monoclinic RuWMoO$_{8}$ (Cm) (+1.5% (100) biaxial strain) was studied in PBEsol, where its lattice constant a equals 20.04 Å, its lattice constant b equals 3.883 Å, its lattice constant c equals 3.806 Å, its density equals 5.706 g/cm³, its mean distance to the nearest neighbour equals 1.862 Å and its shortest distance from W to its first shell of neighbours equals 1.774 Å. cubic TiCo (Pm$\bar{3}$m) (uniaxially strained by -3.6% along [111]) was studied in PBEsol, where its lattice constant a equals 2.926 Å, its density equals 7.093 g/cm³, its mean distance to the nearest neighbour equals 2.451 Å, its shortest distance from Ti to its first shell of neighbours equals 2.451 Å, its longest distance from Ti to its first shell of neighbours equals 2.561 Å and its mean transverse strain equals 1.256 %. Experiment gives unstrained TiCo (Pm-3m) a = 2.986 Å (powder, X-ray diffraction). tetragonal IrWO$_{4}$ (I4$_{1}$md) was studied in r2SCAN, where its lattice constant a equals 6.522 Å, its lattice constant c equals 6.315 Å, its density equals 10.88 g/cm³ and its mean distance to the nearest neighbour equals 1.963 Å. Within HSE06, Mg3Al2P4 (C2/c) (at 3 GPa) is found to have a lattice constant a of 11.93 Å, a lattice constant b of 8.535 Å, a lattice constant c of 6.667 Å, a density of 2.455 g/cm³, a mean distance to the nearest neighbour of 2.411 Å and a shortest distance from Al to its first shell of neighbours of 2.325 Å. Within r2SCAN, GeSi6C (Amm2) (-0.75% uniaxial strain along [001]) is found to have a lattice constant a of 3.674 Å, a lattice constant b of 7.412 Å, a lattice constant c of 10.35 Å, a density of 2.982 g/cm³, a mean distance to the nearest neighbour of 2.144 Å and a shortest distance from Ge to its first shell of neighbours of 2.292 Å. Within r2SCAN, orthorhombic Sc$_{2}$Ni$_{2}$Zn (Immm) is found to have a lattice constant a of 4.079 Å, a lattice constant b of 5.150 Å, a lattice constant c of 7.472 Å, a density of 5.769 g/cm³, a mean distance to the nearest neighbour of 2.480 Å and a shortest distance from Zn to its first shell of neighbours of 2.475 Å. Within r2SCAN+rVV10, monoclinic CrMn$_{2}$I$_{6}$ (C2/m) is found to have a lattice constant a of 7.250 Å, a lattice constant b of 4.054 Å, a lattice constant c of 20.54 Å, a density of 5.084 g/cm³, a mean distance to the nearest neighbour of 2.851 Å and a β of the conventional cell of 91.94 °. Within HSE06, tetragonal Ga$_{4}$Si$_{2}$TeSe (I$\bar{4}$) is found to have a lattice constant a of 5.805 Å, a lattice constant c of 11.67 Å, a density of 4.574 g/cm³, a mean distance to the nearest neighbour of 2.458 Å, a shortest distance from Si to its first shell of neighbours of 2.390 Å and a longest distance from Si to its first shell of neighbours of 2.410 Å. Within r2SCAN, rhombohedral BiVCl$_{6}$ (R$\bar{3}$) (uniaxially strained by +1% along [0001]) is found to have a lattice constant a of 6.308 Å, a lattice constant c of 17.50 Å, a density of 3.904 g/cm³, a mean distance to the nearest neighbour of 2.434 Å, a shortest distance from Bi to its first shell of neighbours of 2.740 Å and a longest distance from Bi to its first shell of neighbours of 2.740 Å. SnAu2H8 (P-1) (-1.6% uniaxial strain along [100]) was studied in r2SCAN+D3(BJ), where its lattice constant a equals 4.516 Å, its lattice constant b equals 4.956 Å, its lattice constant c equals 6.129 Å, its density equals 7.127 g/cm³, its mean distance to the nearest neighbour equals 1.733 Å and its shortest distance from Au to its first shell of neighbours equals 1.700 Å. Within HSE06+D3, 1T-HfS2 (P-3m1) (-1% uniaxial strain along [0001]) is found to have a lattice constant a of 3.617 Å, a lattice constant c of 5.962 Å, a density of 5.964 g/cm³, a mean distance to the nearest neighbour of 2.532 Å, a shortest distance from S to its first shell of neighbours of 2.532 Å and a longest distance from S to its first shell of neighbours of 2.532 Å. In experiments on unstrained HfS2 (CdI2 type, P-3m1), a = 3.625, c = 5.846 Å. In experiments on unstrained HfS2 (hexagonal, P-3m1), the density is 6.03 g/cm³ (theoretical density). NbP2 (C2/m) (+2% biaxial strain in the (001) plane) was studied in r2SCAN, where its lattice constant a equals 9.049 Å, its lattice constant b equals 3.360 Å, its lattice constant c equals 7.508 Å, its density equals 5.197 g/cm³, its mean distance to the nearest neighbour equals 2.478 Å and its shortest distance from P to its first shell of neighbours equals 2.210 Å. As measured, unstrained NbP2 (C2/m) has a density of 5.392 g/cm³ (X-ray). orthorhombic manganese monoboride (Cmcm) (+0.8% (010) biaxial strain) was studied in PBEsol, where its lattice constant a equals 2.936 Å, its lattice constant b equals 7.497 Å, its lattice constant c equals 2.959 Å, its density equals 6.705 g/cm³, its mean distance to the nearest neighbour equals 1.981 Å and its shortest distance from Mn to its first shell of neighbours equals 2.155 Å. In the lab, MnB (Cmcm) shows a = 3.01, b = 7.639, c = 2.942 Å (single crystal, single-crystal X-ray diffraction, on the paper's own axes). In the lab, unstrained MnB (Pnma) shows a density of 6.12 g/cm³ (288 K). monoclinic Ag$_{2}$ZnSiSSe$_{3}$ (Cm) (+2.4% (001) biaxial strain) was studied in r2SCAN, where its lattice constant a equals 11.10 Å, its lattice constant b equals 8.438 Å, its lattice constant c equals 8.160 Å, its density equals 5.027 g/cm³, its mean distance to the nearest neighbour equals 2.342 Å and its shortest distance from Se to its first shell of neighbours equals 2.248 Å. tetragonal MnFe$_{2}$PtNi$_{2}$ (P4mm) (+2% (001) biaxial strain) was studied in PBEsol (remark: doubtful), where its lattice constant a equals 2.669 Å, its lattice constant c equals 10.22 Å, its density equals 10.92 g/cm³, its mean distance to the nearest neighbour equals 2.508 Å, its shortest distance from Pt to its first shell of neighbours equals 2.644 Å and its longest distance from Pt to its first shell of neighbours equals 2.687 Å. orthorhombic Li$_{2}$MgBr$_{4}$ (Cmmm) was studied in HSE06, where its lattice constant a equals 7.821 Å, its lattice constant b equals 11.04 Å, its lattice constant c equals 3.860 Å, its density equals 3.565 g/cm³, its mean distance to the nearest neighbour equals 2.689 Å and its shortest distance from Br to its first shell of neighbours equals 2.661 Å. In experiments on it, a = 7.779, b = 11.043, c = 3.865 Å (318 K, neutron powder diffraction, on the paper's own axes).